{"formula": "Ba3AgGa4", "sg": "Pmmn", "xc": "r2SCAN", "reflectance at 450 nm [%]": 49, "reflectance at 550 nm [%]": 51, "reflectance at 633 nm [%]": 52, "reflectance at 650 nm [%]": 53}
{"formula": "MoS2 (molybdenum disulphide)", "sg": "P-6m2", "xc": "r2SCAN+rVV10 shifted to the HSE06 gap", "refractive index in the long-wavelength limit": 3.27, "ε_inf": 10.7, "refractive index n (λ = 589 nm)": 4.13, "birefringence Δn at long wavelengths": 0.833, "double refraction for 589 nm light": 1.788, "E_onset (direct absorption, α = 1/μm) [eV]": 2.14, "experiment": "MoS2 (P63/mmc): electronic permittivity = 15.2 (single crystal, in the basal plane, oscillator fit to polarized infrared reflectance); MoS2 (hexagonal, P63/mmc): refractive index = 4.7 (at 589 nm, single value for anisotropic crystal); MoS2 (layered, uniaxial, P63/mmc): size of the birefringence = 1.34 (at 1550 nm, optically negative, spectroscopic ellipsometry)"}
{"formula": "C10H14N2O4S", "sg": "P-1", "xc": "r2SCAN+rVV10", "effective mass mn* for electrons 2° away from the a axis [m_e]": 2.1, "electron mass 13° off the ab-plane normal [m_e]": 9.6}
{"formula": "Ca2NiH4", "sg": "C2/c", "xc": "r2SCAN+SOC", "SOC-induced valence-band spin splitting [meV]": 0.00, "valence-band spin-splitting coefficient α [eV Å]": 0.00, "conduction band spin-splitting energy [meV]": 0.00, "conduction-band spin-splitting constant α [eV Å]": 0.00}
{"formula": "Rb2BaMo2O8", "sg": "R-3m", "xc": "GW (G0W0@r2SCAN)", "calculated energy gap [eV]": 7.37, "experiment": "optical gap = 4.4 eV (UV/Vis-NIR absorption edge)"}
{"formula": "Y3AmS6", "sg": "P21/m", "xc": "r2SCAN", "abs(m_spin) on Am (SOC) [Bohr magnetons]": 5.72, "net spin magnetisation including spin-orbit coupling [μB per formula unit]": 5.84}
{"formula": "ScRuPtIn", "sg": "F-43m", "xc": "r2SCAN", "unscreened Drude ħω_p [eV]": 2.79, "energy of the lowest-lying plasmon [eV]": 13.29, "solar absorptivity of the opaque material [%]": 46, "daylight transmittance of a 10 nm film [%]": 30, "mean interband ε″ (800–2500 nm)": 40}
{"formula": "Dy2Cu(SO4)2(TeO3)2", "sg": "P-1", "xc": "r2SCAN+U", "remark": "4f levels left out", "calculated minimum direct band gap [eV]": 2.72, "calculated band-gap energy (incl. SOC) [eV]": 2.69}
{"formula": "CuScSnS4", "sg": "Imma", "xc": "r2SCAN", "per-atom electron population of the occupied S(3p) states": 4.8, "barycentre of the filled part of the S 3p band referenced to the valence band edge Ev [eV]": -3.12}
{"formula": "HfNbMoAl", "sg": "F-43m", "xc": "r2SCAN", "per-atom electron population of the occupied Al(3p) states": 2.3, "centroid of the occupied Al 3p PDOS (EF = 0) [eV]": -2.73}
{"formula": "BaMn2P2", "sg": "I4/mmm", "xc": "r2SCAN", "11 component of the elastic stiffness tensor in Voigt notation [GPa]": 126, "12 component of the elastic stiffness tensor in Voigt notation [GPa]": 14.1, "13 component of the elastic stiffness tensor in Voigt notation [GPa]": 30.8, "33 component of the elastic stiffness tensor in Voigt notation [GPa]": 91.3, "44 component of the elastic stiffness tensor in Voigt notation [GPa]": 28.3, "66 component of the elastic stiffness tensor in Voigt notation [GPa]": 41.1}
{"formula": "CrVSe3", "sg": "P21/m", "xc": "r2SCAN", "formation energy from the elements [eV/atom]": -0.91}
{"formula": "RhSnIrO6", "sg": "P42nm", "xc": "r2SCAN", "NN Ir–O separation [Å]": 1.95, "NN Rh–O separation [Å]": 1.99, "NN Sn–O separation [Å]": 2.04}
{"formula": "Ag4In3Sn", "sg": "Pmm2", "xc": "r2SCAN", "real relative permittivity (n² − k²) at 633 nm": -26, "imaginary relative permittivity (2nk) at 633 nm": 24}
{"formula": "Ca6Au2N", "sg": "P21/c", "xc": "r2SCAN", "V/N [Å3/atom]": 27.4}
{"formula": "YbNbF7", "sg": "P21/m", "xc": "r2SCAN", "abs(m_spin) on Yb (SOC) [Bohr magnetons]": 0.47, "abs(m_spin) on Nb (SOC) [Bohr magnetons]": 0.28}
{"formula": "Sc6NiIn2", "sg": "P-62m", "xc": "r2SCAN", "reflectance at 450 nm [%]": 42, "reflectance at 550 nm [%]": 44, "reflectance at 633 nm [%]": 49, "reflectance at 650 nm [%]": 50}
{"formula": "La2AgZn3Ge4", "sg": "P-4m2", "xc": "r2SCAN", "per-atom electron population of the occupied La(5d) states": 2.2, "centroid of the occupied La 5d PDOS (EF = 0) [eV]": -3.13, "per-atom electron population of the occupied La(4f) states": 0.2, "centroid of the occupied La 4f PDOS (EF = 0) [eV]": -1.76, "per-atom electron population of the occupied Ag(4d) states": 9.7, "centroid of the occupied Ag 4d PDOS (EF = 0) [eV]": -5.58}
{"formula": "WMoMn4", "sg": "F-43m", "xc": "r2SCAN", "lightness (L*)": 81, "a* value": 0.00, "b* coordinate in CIELAB colour space": 1, "chroma (C*ab)": 1}
{"formula": "NpMoO4(OH)2", "sg": "P-1", "xc": "r2SCAN+U", "saturation magnetisation μ_0M_s [T]": 0.31}
{"formula": "HfZr2NiPd3As4", "sg": "Pm", "xc": "r2SCAN", "absolute value of the nuclear quadrupole coupling constant of nickel [MHz]": 16.7, "position of the highest-frequency peak in the nickel NQR spectrum [MHz]": 8.43}
{"formula": "double perovskite Sr2TmRuO6", "xc": "r2SCAN", "44 component of the elastic stiffness tensor in Voigt notation [GPa]": 73.6, "55 component of the elastic stiffness tensor in Voigt notation [GPa]": 68.3, "66 component of the elastic stiffness tensor in Voigt notation [GPa]": 98.0, "15 component of the elastic stiffness tensor in Voigt notation [GPa]": -3.0, "25 component of the elastic stiffness tensor in Voigt notation [GPa]": 1.3, "35 component of the elastic stiffness tensor in Voigt notation [GPa]": 0.1}
{"formula": "TiSb (titanium monoantimonide)", "sg": "Cmcm", "xc": "r2SCAN", "N(EF) including spin-orbit coupling [per eV per atom]": 0.57}
{"formula": "C12H17NO7", "sg": "C2", "xc": "r2SCAN+rVV10", "per-atom electron population of the occupied C(2p) states": 2.5, "barycentre of the filled part of the C 2p band referenced to the valence band edge Ev [eV]": -5.00, "per-atom electron population of the occupied H(1s) states": 0.7, "barycentre of the filled part of the H 1s band referenced to the valence band edge Ev [eV]": -4.96, "per-atom electron population of the occupied O(2p) states": 4.5, "barycentre of the filled part of the O 2p band referenced to the valence band edge Ev [eV]": -3.50}